optB86b-vdW run on NiSi₂ (nickel disilicide) (Fm-3m), -2.25% biaxial strain parallel to (110) (remark: without LO-TO splitting) finished: highest Γ-point phonon frequency = 352 cm⁻¹
MACE-MPA-0 (machine-learned potential) run on BaFeRhP₂ (I-4m2) (remark: without LO-TO splitting) finished: highest Γ-point phonon frequency = 327 cm⁻¹
r2SCAN run on Al₄NAs₃ (Pmm2) (remark: without LO-TO splitting) finished: highest Γ-point phonon frequency = 629 cm⁻¹
r2SCAN run on magnesium aluminate spinel (Fd-3m), -1% biaxial strain parallel to (110) (remark: without LO-TO splitting) finished: highest Γ-point phonon frequency = 788 cm⁻¹; vs measured: unstrained MgAl2O4 (cubic spinel, Fd-3m): highest zone-centre phonon 768 cm⁻¹ (single crystal, confocal Raman)
r2SCAN run on Ti₂NbAu (P4/mmm) (remark: without LO-TO splitting) finished: highest Γ-point phonon frequency = 263 cm⁻¹
PBEsol run on GaAl4Sb5 (I-4m2) (remark: without LO-TO splitting) finished: highest Γ-point phonon frequency = 334 cm⁻¹
BEEF-vdW run on 1T-molybdenum ditelluride (P-3m1), fixed VTe₂ cell (remark: doubtful: it relaxed to a cell whose proportions differ from the given one's by over 8%; without LO-TO splitting) finished: highest Γ-point phonon frequency = 235 cm⁻¹; vs measured: unstrained MoTe2 (P63/mmc): highest zone-centre phonon 290 cm⁻¹ (micro-Raman)
GFN1-xTB (tight binding) run on ZrSe₂ (zirconium diselenide) (R3m) (remark: doubtful: it relaxed to a cell whose proportions differ from the given one's by over 8%; without LO-TO splitting) finished: highest Γ-point phonon frequency = 207 cm⁻¹
HISS run on ordered Fe₃Sn₀.₅Si₀.₅ (P4/mmm) (remark: doubtful: the run may have ended in a false, metastable or unconverged electronic or spin state; without LO-TO splitting) finished: highest Γ-point phonon frequency = 457 cm⁻¹
SevenNet-0 (machine-learned potential) run on LaIr₃Zn₂ (P6/mmm) (remark: without LO-TO splitting) finished: highest Γ-point phonon frequency = 202 cm⁻¹
PBEsol run on Al₄NP₂Sb (P-4m2) (remark: without LO-TO splitting) finished: highest Γ-point phonon frequency = 474 cm⁻¹
rVV10 run on WTiMo₂Te₈ (Pmm2), at p = 1.5 GPa (remark: without LO-TO splitting) finished: highest Γ-point phonon frequency = 273 cm⁻¹
PBEsol run on Lu2Si2O7 (C2/m), -1.5% biaxial strain in the (100) plane (remark: without LO-TO splitting) finished: highest Γ-point phonon frequency = 1074 cm⁻¹
PET-OMAD-S+D3(BJ) (machine-learned potential) run on cubic rubidium magnesium chloride, -0.5% biaxial strain parallel to (110) (remark: without LO-TO splitting) finished: highest Γ-point phonon frequency = 321 cm⁻¹
PET-OMat-S (machine-learned potential) run on CaYCuAl (F-43m), fixed CaYCuGa cell (remark: without LO-TO splitting) finished: highest Γ-point phonon frequency = 251 cm⁻¹
r2SCAN run on SrPdSi (P6₃/mmc) (remark: without LO-TO splitting) finished: highest Γ-point phonon frequency = 296 cm⁻¹
PET-OMat-S (machine-learned potential) run on Cd₃In₂GaP₃Se₃ (Cm), -0.8% biaxial strain parallel to (010) (remark: without LO-TO splitting) finished: highest Γ-point phonon frequency = 327 cm⁻¹
r2SCAN run on LiHg₂TlTe₂Se₂ (C2) (remark: without LO-TO splitting) finished: highest Γ-point phonon frequency = 353 cm⁻¹
PBEsol run on RhPdZnAl (P4mm) (remark: without LO-TO splitting) finished: highest Γ-point phonon frequency = 332 cm⁻¹
PBEsol run on Zr₂TaCN (C2) (remark: without LO-TO splitting) finished: highest Γ-point phonon frequency = 639 cm⁻¹
PBEsol+U run on Mg₂SiSe₄ (Fd-3m), at p = 1.5 GPa (remark: without LO-TO splitting) finished: highest Γ-point phonon frequency = 399 cm⁻¹
PET-OMAD-S+D3(BJ) (machine-learned potential) run on Al₃NP₂ (C222) (remark: without LO-TO splitting) finished: highest Γ-point phonon frequency = 586 cm⁻¹
PET-OMAD-S (machine-learned potential) run on SnGe3C2 (P3m1) (remark: without LO-TO splitting) finished: highest Γ-point phonon frequency = 655 cm⁻¹
PBEsol run on Ga₃GeSe₂ (Immm) (remark: without LO-TO splitting) finished: highest Γ-point phonon frequency = 182 cm⁻¹
SevenNet-l3i5 (machine-learned potential) run on TaCu₂Al (P4/mmm) (remark: without LO-TO splitting) finished: highest Γ-point phonon frequency = 298 cm⁻¹
PBEsol run on Fr2BaSrF6 (Fm-3m), -1% biaxial strain in the (111) plane (remark: without LO-TO splitting) finished: highest Γ-point phonon frequency = 433 cm⁻¹
PET-OMat-S (machine-learned potential) run on CoPd5 (Cmmm) (remark: without LO-TO splitting) finished: highest Γ-point phonon frequency = 211 cm⁻¹
SevenNet-l3i5+D3(BJ) (machine-learned potential) run on GeAlSbSe (P3m1) (remark: without LO-TO splitting) finished: highest Γ-point phonon frequency = 408 cm⁻¹
PET-OMat-S (machine-learned potential) run on Y₂SbSe (R-3m), fixed Sc₂SbSe cell (remark: without LO-TO splitting) finished: highest Γ-point phonon frequency = 242 cm⁻¹
HISS run on ordered CdSe₀.₂₅Te₀.₇₅ (P4/mmm) (remark: without LO-TO splitting) finished: highest Γ-point phonon frequency = 144 cm⁻¹
PBEsol run on Nb₄Mo (I4/m), -1% biaxial strain parallel to (001) (remark: without LO-TO splitting) finished: highest Γ-point phonon frequency = 229 cm⁻¹
PET-MAD-S 1.6 (machine-learned potential) run on ordered GeS₀.₃₇₅Se₀.₅Te₀.₁₂₅ (R3m) (remark: without LO-TO splitting) finished: highest Γ-point phonon frequency = 270 cm⁻¹